| compound | symmetry | system | functional | result | experimental value |
|---|---|---|---|---|---|
| CsSbSe<sub>2</sub> | P2<sub>1</sub>/c | neutral missing Se atom, Se-rich | r2SCAN+rVV10 | defect formation energy 1.67 eV | - |
| InAlN2 | Pmc21 | Co on In's site | the study of a defect in HSE06 (with r2SCAN's lattice and size correction) | E<sub>C</sub> − E<sub>D</sub> (HSE06) 2.48 eV; HSE06 defect acceptor level above the VBM 1.41 eV; HSE06 energy separation between the deepest defect level and the nearest band edge 1.11 eV | - |
| CaPt<sub>2</sub>AlSi | P4/nmm | (1 1 2) surface plane | r²SCAN | surface energy 1.11 J/m² | - |
| Ba<sub>4</sub>ZrN<sub>4</sub> | P-1 | (1 0 1) surface plane | r²SCAN | ionization energy 1.43 eV | - |
| CaNiBN | P4/nmm | - | GGA-PBEsol | shear modulus 80 GPa; Young's modulus 201 GPa | - |
| Sr<sub>2</sub>SnO<sub>4</sub> | P4<sub>2</sub>/ncm | (1 0 0) surface plane | r²SCAN | surface energy 1.11 J/m² | - |
| Mn<sub>3</sub>InC | Pm-3m | - | r²SCAN | volume 13.7 Å^3/atom | - |
| TiNb<sub>3</sub>O<sub>6</sub> | R-3 | (10-11) surface plane | r²SCAN | r²SCAN adsorption energy E<sub>ads</sub> of molecularly adsorbed H<sub>2</sub> -0.19 eV | - |
| Sb<sub>17</sub>S<sub>27</sub> | P1 | - | r²SCAN | volumetric mass density 4.04 g/cc; energy above the lowest-energy combination of other phases 63 meV per atom; atomisation energy per atom 3.03 eV/atom; electronic density of states at the Fermi level N(E<sub>F</sub>) 0.13 per eV per atom | - |
| OsZn16Sn15Sb16P16 | P1 | - | r2SCAN+rVV10 | volumetric mass density 5.44 g/cc; energy above the lowest-energy combination of other phases 64 meV per atom; atomisation energy per atom 3.08 eV/atom | - |
| In<sub>8</sub>SbAs<sub>7</sub> | F-43m | - | derived from HSE06, and from the study of doping limits (r2SCAN, against HSE06's band edges) | energy difference between the n-type and p-type doping limits 1.99 eV | - |
| CoGa<sub>2</sub>O<sub>4</sub> | Fd-3m | (1 1 0) surface plane | r2SCAN+U+rVV10 | surface energy 1.99 J/m² | - |
| Ca<sub>3</sub>Al<sub>2</sub>O<sub>6</sub> | R3 | - | HSE | volume 13.8 Å^3/atom | Ca3Al2O6 (Pm-3m): volume = 13.43 Å³/atom (diffraction) |
| Zn<sub>4</sub>TeSe<sub>3</sub> | P-43m | (1 1 0) surface plane | HSE06, as a correction to r2SCAN+rVV10 | HSE06 ionisation potential (IP) 6.03 eV; EA (HSE06) 3.86 eV | - |
| Li<sub>6</sub>Ba<sub>2</sub>Mg | C2/m | (1 1 -2) surface plane | r2SCAN+rVV10 | work function φ 2.72 eV | - |
| Cu<sub>2</sub>ZnIn<sub>2</sub>S<sub>5</sub> | C222<sub>1</sub> | - | HSE | theoretical E<sub>g</sub> (direct) 1.46 eV | - |
| Ge<sub>4</sub>Te<sub>3</sub>S | Pmn2<sub>1</sub> | - | HSE | theoretical electronic band gap 0.81 eV | - |
| MgSnO3 | R3c | - | r²SCAN | ion-clamped dielectric constant (r²SCAN) 3.74 | - |
| Y<sub>2</sub>Zn<sub>3</sub> | Immm | (1 0 1) surface plane | r²SCAN | surface energy 1.29 J/m² | - |
| NaCeFe<sub>4</sub>As<sub>4</sub> | Cmmm | - | r²SCAN | shear modulus 26 GPa; Young's modulus 69 GPa | - |
| NaAg<sub>7</sub>Al<sub>8</sub>O<sub>16</sub> | P1 | - | r2SCANh | formation energy from the elements -2.21 eV/atom | - |
| Hf<sub>3</sub>Se<sub>2</sub> | I4/mmm | - | r²SCAN | elongation of the equilibrium morphology 1; Wulff shape flatness 15.654; percentage of total facet area from the dominant form in the equilibrium morphology 89 %; mean specific surface energy of the Wulff polyhedron 0.21 J/m²; sphericity of the Wulff shape 0.35 | - |
| YHg<sub>8</sub>Cd<sub>7</sub>O<sub>16</sub> | C2/m | - | HSE | volume 16.8 Å^3/atom | - |
| Zr5ZnSb3 | P63/mcm | - | r²SCAN | bulk modulus B 122 GPa | - |